First-principles data

Calculations on Ti3CN2 (space group P-3m1) with revPBE yield a near-Fermi-level density of states (DOS, window half-width ≈ 0.4 eV) of 0.380 states/eV per atom.
With HSEsol, we obtain for MoSTe (space group R3m) a calculated band gap of 0.74 eV.
Calculations on a free-standing 2D crystal of tungsten sulfide WS2 (space group P6_3/mmc) (1-layer-thick film) with DFT-PBE (remark: doubtful: it includes the strain energy of another functional's geometry) yield an E_form of -0.90 eV per atom.
Calculations on S (space group P3_221) with r2SCAN+rVV10 yield a bulk modulus B of 17 GPa. In experiments on S (orthorhombic, Fddd), the bulk modulus is 7.7 GPa.
With DFT-PBE, we obtain for V_Se^{0} in WSSe (space group P-3m1) (supercell size: 24 atoms) a calculated largest E_g near the Fermi energy of 0.264 eV and a calculated E_gap (HOMO-LUMO) of 0.264 eV. Experiment gives WSSe (P3m1) an optical gap of 1.84 eV (film, 1 layer, photoluminescence band centre).
Calculations on V_Zn^{0} (site 1 of 2) in cadmium zinc oxide CdZn2O3 (space group P6_3mc) (supercell size: 48 atoms) with DFT-PBEsol (remark: doubtful: the moment doesn't fit the electron count, so bands are partly filled on this k-mesh) yield a calculated E_gap (HOMO-LUMO) of 0.000 eV.
Calculations on HfZrBr4Cl4 (space group P2) with DFT-r2SCAN (remark: doubtful: it includes the strain energy of another functional's geometry) yield a mixing energy relative to HfZrCl8 and HfZrBr8 in the P2 structure of 0.155 meV atom⁻¹.
Calculations on the (110) surface of chalcopyrite InGaP2 (space group I-42d) (6.0 Å film) with HSE06@PBE yield an electron affinity (EA) of 4.53 eV.